First-principles data

LDA run on hexagonal NbSi2 finished: a = 4.745 angstrom, length of lattice vector c = 6.534 angstrom [measured: a = 4.797, c = 6.592 Å (C40, single crystal, single-crystal X-ray diffraction)]
r²SCAN run on AgI in F-43m, structure relaxed with r2SCAN+D4 (remark: of the electrons alone, at long wavelengths) finished: index of refraction (n) = 2.16, Δn = 0.000 [measured: refractive index = 2.22 (sphalerite, at 589 nm); AgI (iodyrite, P63mc): size of the birefringence = 0.01 (single crystal, at 589 nm)]
GGA-PBEsol run on perovskite F3KZn, geometry optimized with r2SCAN (remark: on the structure from r²SCAN, of the electrons alone, at long wavelengths) finished: index of refraction (n) = 1.56, Δn = 0.000 [measured: refractive index = 1.53 (at 589 nm)]
HSEsol run on hexagonal CrH (remark: in its own antiferromagnetic order) finished: net spin moment = 0.00 μB/atom
rev-vdW-DF2 run on INa in Fm-3m finished: bulk modulus B0 = 17 GPa [measured: bulk modulus = 16.1 GPa (295 K, average of room-temperature measurements in Landolt-Börnstein)]
vdW-DF-cx run on B6Ca in Pm-3m finished: mean atomic volume = 10.1 Å³ per atom [measured: volume = 10.21 Å³/atom (diffraction)]
rVV10 run on LaRu4Sb12 in Im-3 finished: elastic stiffness c33 = 174 GPa, elastic stiffness c44 = 36.3 GPa, elastic stiffness c66 = 36.3 GPa
r²SCAN0 run on rock-salt ClRb in Fm-3m finished: static relative permittivity = 4.8 [measured: static permittivity = 5 (NaCl type)]
r²SCAN+D4 run on L21 AlNbNi2 finished: a = 5.934 angstrom [measured: a = 5.97 Å]
rev-vdW-DF2 run on GGG (Ga5Gd3O12) finished: elastic stiffness c33 = 260 GPa, elastic stiffness c44 = 82.0 GPa, elastic stiffness c66 = 82.0 GPa [measured: C44 = 90.2 GPa (garnet, single crystal, 293 K, sample labelled [100])]
PBE+D3 run on cubic Laves phase Co2Nb finished: E_f = -0.19 eV atom⁻¹ [measured: formation enthalpy = -13.7 kcal/mol (298 K)]
vdW-DF-cx run on MnSO4 in Cmcm finished: Mn spin magnetic moment ms = 4.11 μ_B [measured: ordered moment = 4.8 μB (orthorhombic, for Mn, 4.2 K)]
GGA-PBE run on jeppeite (K2O13Ti6) finished: E_f = -2.93 eV atom⁻¹
r²SCAN+rVV10 run on scheelite-type MoO4Sr finished: E_f = -2.81 eV atom⁻¹ [measured: formation enthalpy = -370 kcal/mol, or -2.67 eV/atom (298 K)]
r²SCAN+D3 run on GdVO4 in I41/amd finished: shear modulus of a randomly oriented polycrystal = 48.8 GPa, aggregate Young's modulus = 131 GPa, ν_iso = 0.342, elastic stiffness c11 = 250 GPa, elastic stiffness c12 = 47.4 GPa, elastic stiffness c13 = 87.0 GPa
LAK run on Cl5KPb2 in P21/c finished: a = 8.904 angstrom, lattice parameter b = 8.046 angstrom, length of lattice vector c = 12.715 angstrom, angle β between lattice vectors a and c = 90.04 deg
GGA-PBE run on filled skutterudite Fe4LaSb12 finished: net spin moment = 0.06 μB/atom
BLYP run on AlB2-type B2Ho finished: E_f = -0.54 eV atom⁻¹
r²SCANh run on D023 HfAl3 in I4/mmm finished: E_f = -0.46 eV atom⁻¹ [measured: formation enthalpy = -148 kJ/mol, or -0.3835 eV/atom (powder, 300 K, high-temperature direct drop calorimetry)]
mTASK run on Cr2O3 in R-3c, on the r2SCAN+U structure finished: computed bandgap = 2.68 eV [measured: band gap = 3.3 eV (crystalline)]
G0W0@r²SCAN, plus r²SCAN's shift by spin-orbit coupling run on Sn2P2S6 in Pc, on the r2SCAN structure finished: computed Eg^dir = 3.32 eV
MS2 run on InTe in Fm-3m (remark: without LO-TO splitting) finished: ω_max(Γ) = 92 cm^-1
r²SCAN run on CaO finished: computed Eg^dir = 4.57 eV [measured: smallest direct gap = 7.08 eV (assigned to Γ though others put the least direct gap at X, at an unstated temperature)]
G0W0 and the Wannier-Mott model, for the lowest exciton, which may be dark or indirect run on Mg3Sb2 in P-3m1, after r2SCAN+rVV10 structural relaxation (remark: estimated for the indirect exciton, with the direct one at 2.08 eV, and with the binding by the Wannier–Mott model) finished: computed optical (excitonic) gap = 0.94 eV [measured: band gap = 0.82 eV (α, 298 K)]